Calculated properties

NaFe2Mo2O8(OH)·H2O [Cm] by DFT-r2SCAN -> cell volume per atom 11.4 A^3/atom
Sc3AlB4 [P-6m2] by DFT-r2SCAN -> cell volume per atom 12.7 A^3/atom
Mn5Co6Ga [Cmmm] by DFT-r2SCAN -> cell volume per atom 11.4 A^3/atom
MgCN2 [R-3m] by HSE06+D3 -> cell volume per atom 10.6 A^3/atom
TaNi2Rh [I4/mmm] by r2SCAN+rVV10 -> cell volume per atom 12.8 A^3/atom
Ca2RuGe2 [C2/m] by DFT-r2SCAN -> cell volume per atom 21.6 A^3/atom
Ti2Al4C5 [R-3m] by DFT-r2SCAN -> cell volume per atom 10.9 A^3/atom
CaRu2Ge2 [I4/mmm] by DFT-r2SCAN -> cell volume per atom 18.1 A^3/atom
Gd3FeO6 [Cmc2_1] by DFT-r2SCAN -> cell volume per atom 13.9 A^3/atom
Er2CuGe4O12 [P-1] by DFT-r2SCAN -> cell volume per atom 13.0 A^3/atom [measured: volume = 13.07 Å³/atom (diffraction)]
HfZr2Cu [Cmcm] by DFT-r2SCAN -> cell volume per atom 20.1 A^3/atom
α-SrCN2 by DFT-r2SCAN -> cell volume per atom 16.7 A^3/atom [measured: SrCN2 (R-3m): volume = 17.12 Å³/atom (293 K, diffraction)]
Sr2IrCu [R3m] by optB86b-vdW -> cell volume per atom 30.2 A^3/atom
BiSe2 [C2/m] by r2SCAN+D4 -> cell volume per atom 28.2 A^3/atom
Sc2Ni2In [P4/mbm] by DFT-r2SCAN -> cell volume per atom 16.9 A^3/atom
Y6Ni2Pt [Immm] by DFT-r2SCAN -> cell volume per atom 24.0 A^3/atom
Sc2NCl2 [P-3m1] by vdW-DF3-opt2 -> cell volume per atom 16.9 A^3/atom
ScCoAl [Amm2] by DFT-r2SCAN -> cell volume per atom 15.6 A^3/atom
In8SbAs7 [F-43m] by DFT-r2SCAN -> cell volume per atom 29.3 A^3/atom
SrAuIn3 [I4mm] by DFT-r2SCAN -> cell volume per atom 26.4 A^3/atom
InPS4 [I-4] by HSEsol -> cell volume per atom 24.0 A^3/atom [measured: volume = 23.87 Å³/atom (diffraction)]
BaPd2In [Pmmn] by DFT-r2SCAN -> cell volume per atom 25.9 A^3/atom
Rb3LaF6 [P2_1/c] by DFT-r2SCAN -> cell volume per atom 22.3 A^3/atom
Pa2Pt [Fmmm] by DFT-r2SCAN -> cell volume per atom 22.7 A^3/atom
CuBe2 [Fddd] by DFT-r2SCAN -> cell volume per atom 9.1 A^3/atom
Y5NiS4 [C2/m] by DFT-r2SCAN -> cell volume per atom 21.5 A^3/atom
Mg2AsN3 [Cmc2_1] by DFT-HSE06 -> cell volume per atom 11.9 A^3/atom
LaP3O9 [C222_1] by r2SCAN+rVV10 -> cell volume per atom 13.8 A^3/atom [measured: volume = 13.90 Å³/atom (diffraction)]
NiAs-type MgSe by r2SCAN+rVV10 -> cell volume per atom 20.4 A^3/atom
SnSb2Te3 [P-3m1] by r2SCAN+rVV10 -> cell volume per atom 31.9 A^3/atom
CdGaSbS [R3m] by DFT-HSE06 -> cell volume per atom 27.3 A^3/atom
defect chalcopyrite ZnGa2Se4 by DFT-HSE06 -> cell volume per atom 24.5 A^3/atom